NaPr2RuO6 (P21/c): theory against experiment

Volume: measured: 12.89 Å³/atom (diffraction) | calculated: r2SCAN+rVV10 12.91 Å³/atom; DFT (r2SCAN) 13.06 Å³/atom